Computed values

At the HSE06 hybrid DFT level, Ta2GeO6 in Cc, monoclinic shows a lattice parameter a of 16.91 Å, a length of lattice vector b of 4.856 Å and a lattice constant c of 5.555 Å. According to r2SCAN meta-GGA, SrPtAs in P-6m2, hexagonal has a lattice parameter a of 4.273 Å, a lattice constant c of 4.483 Å, a mass per unit volume of 8.378 g/cm³, a mean nearest-neighbour (NN) spacing of 2.756 Å and a minimum interatomic distance of 2.467 Å. At the r2SCAN meta-GGA level, Zr3In2Al in P4/mmm, tetragonal shows a lattice parameter a of 3.102 Å and a lattice constant c of 13.12 Å. At the r2SCAN meta-GGA level, Br_B (3-fold site) in Ta3B4 in Immm, orthorhombic (1/20 substitution) shows a lattice parameter a of 3.161 Å, a length of lattice vector b of 3.341 Å, a lattice constant c of 14.30 Å, a ⟨d⟩ from the doped site to its 3 NNs of 2.257 Å and an atomic volume change ΔΩ/Ω0 of 4.729 %. At the r2SCAN meta-GGA level, AgHg2BSe4 in I-4, tetragonal shows a lattice parameter a of 5.808 Å, a lattice constant c of 11.45 Å, a mass per unit volume of 7.186 g/cm³, a mean nearest-neighbour (NN) spacing of 2.303 Å and a minimum interatomic distance of 2.079 Å. At the r²SCAN+D3(BJ) level, Te substituting for Ta (site 1 of 2) in 4Hb-TaS2 in P63/mmc (8.33% Te) shows a lattice parameter a of 3.381 Å, a lattice constant c of 23.61 Å, a ⟨d⟩ from the doped site to its 6 NNs of 2.554 Å and an atomic volume change ΔΩ/Ω0 of 1.704 %. At the r2SCAN meta-GGA level, BaAu2BiSb in P4/nmm, tetragonal shows a lattice parameter a of 4.989 Å, a lattice constant c of 11.22 Å, a mass per unit volume of 10.25 g/cm³, a mean nearest-neighbour (NN) spacing of 2.946 Å and a minimum interatomic distance of 2.676 Å. According to r2SCAN meta-GGA, beta-Cu2V2O7 in C2/c, monoclinic (remark: not the ground state) has a lattice parameter a of 7.729 Å, a length of lattice vector b of 7.947 Å, a lattice constant c of 10.11 Å, a mass per unit volume of 3.876 g/cm³, a mean nearest-neighbour (NN) spacing of 1.734 Å and a β angle of the conventional unit cell of 109.8 °. When Cu2V2O7 (C2/c) is measured, a = 7.689, b = 8.029, c = 10.106 Å (beta, monoclinic, diffraction, on the paper's own axes) and the density is 3.869 g/cm³ (β (ziesite), calculated from X-ray cell). According to DFT (PBEsol), CaBe2Ge2-type CeNi2As2 has a lattice parameter a of 4.170 Å and a lattice constant c of 9.155 Å. At the r2SCAN meta-GGA level, Nb substituting for W in WO3 in Pbcm (1 in 8) shows a lattice parameter a of 3.873 Å, a length of lattice vector b of 7.758 Å, a lattice constant c of 7.503 Å, a ⟨d⟩ from the doped site to its 6 NNs of 1.984 Å and an atomic volume change ΔΩ/Ω0 of 0.970 %. At the r2SCAN meta-GGA level, Sc4SiPS2 in I-4m2, tetragonal shows a lattice parameter a of 5.304 Å, a lattice constant c of 10.64 Å, a mass per unit volume of 3.362 g/cm³, a mean nearest-neighbour (NN) spacing of 2.639 Å and a minimum interatomic distance of 2.626 Å. At the r2SCAN meta-GGA level, Hf2Zr3CrN6 in P-3m1, trigonal shows a lattice parameter a of 3.193 Å and a lattice constant c of 15.45 Å. According to r²SCAN+D3(BJ), Te_S (site 6 of 7) in TiMo3S7Se in Pm, monoclinic (1/28 substitution) has a lattice parameter a of 5.614 Å, a length of lattice vector b of 3.220 Å, a lattice constant c of 12.47 Å, a ⟨d⟩ from the doped site to its 3 NNs of 2.731 Å and an atomic volume change ΔΩ/Ω0 of 2.079 %. According to r2SCAN meta-GGA, ordered Ta2.5Nb1.5CN in P3m1, trigonal has a lattice parameter a of 3.113 Å and a lattice constant c of 19.58 Å. According to r2SCAN meta-GGA, N substituting for O (site 3 of 4) in Mg5ZnO6 in Pmmm (1 in 24) has a lattice parameter a of 2.985 Å, a length of lattice vector b of 4.200 Å, a lattice constant c of 8.948 Å, a ⟨d⟩ from the doped site to its 6 NNs of 2.105 Å and an atomic volume change ΔΩ/Ω0 of 0.256 %. According to r2SCAN meta-GGA, TiAgCu4 in F-43m, cubic has a lattice parameter a of 6.810 Å.